Calculated properties

We ran r2SCAN on the Ti₂GaGe₃ (110) surface (Amm2, no. 38) (7.7 Å film) and found that its density of states within about 0.2 eV of the Fermi level is 0.493 states/eV per atom.

We ran r2SCAN on a neutral Rh vacancy in BaRhCu2 (R3m) (32-atom cell, from the pure elements) and found that its formation energy is 0.9 eV.

We ran HSE06 on the neutral Pd vacancy (V_Pd) in TiPt₉Pd₂ (P4/mmm, no. 123) (24-atom cell, from the pure elements) (remark: doubtful: it includes the strain energy of another functional's geometry) and found that its formation energy is 0.9 eV.

We ran HSE06 on Zn2Ge3O8 (C2/m) and found that its volume is 10 Å³/atom. In experiments on Zn2Ge3O8 (P4332), the volume is 10.65 Å³/atom (diffraction).

When the Mg₅Pd (101) surface (P4/mmm, no. 123) (12.4 Å film) is calculated with SG4, the work function is 3.5 eV.

We ran PBEsol on Pd6Ag7Hg (C2) and found that its volume is 16 Å³/atom.

We ran PBEsol on a Fe atom occupying a Si lattice site (Fe_Si) in BaCa₂MgSi₂O₈ (P3̄, no. 147) (1 in 6) and found that its net spin moment of the cell is 4 μB and its largest spin moment on one atom is 2.749 μB.

When the BaLaS₂F (100) surface (P4/nmm, no. 129) (8.3 Å film) is calculated with PBEsol, the surface energy is 0.7 J/m2.

When Sc₃RuCoAl₃Ga (P6̄, no. 174) is calculated with PBEsol, the density of states within about 0.4 eV of the Fermi level is 0.576 states/eV per atom and the energy of mixing from Sc3RuCoGa4 and Sc3RuCoAl4 in the P-6 structure is -36.84 meV/atom.

We ran AM05 on a Cu atom occupying an Ir lattice site (Cu_Ir) (site 2 of 5) in Ru₉Ir₅ (P3m1, no. 156) (20% Cu) and found that its density of states within about 0.4 eV of the Fermi level is 0.862 states/eV per atom.

We ran r2SCAN on the SrCaSb (100) surface (I4/mmm, no. 139) (12.1 Å film) and found that its work function is 2.9 eV.

We ran PBEsol on the (001) surface of LaTaO4 (I41/a) (11.5 Å film) and found that its electron affinity is 2.7 eV.

When an In atom occupying a Ge lattice site (In_Ge) (next to 1 Ge and 3 P) in Ge₃AsP₂ (C2/m, no. 12) (1 in 18) is calculated with r²SCAN+D3(BJ), the substitution energy is 0.2 eV.

We ran OFR2 on As (arsenic) (P3̄m1, no. 164) and found that its density of states within about 0.2 eV of the Fermi level is 0.124 states/eV per atom.

We ran r2SCAN on the Ag₃Cu₄ (010) surface (Cm, no. 8) (4.1 Å film) and found that its density of states within about 0.2 eV of the Fermi level is 0.300 states/eV per atom.

We ran PBEsol on a neutral N vacancy (site 1 of 2) in Hf2Nb2CN2 (Imm2) (35-atom cell, from the pure elements) and found that its formation energy is 2.8 eV.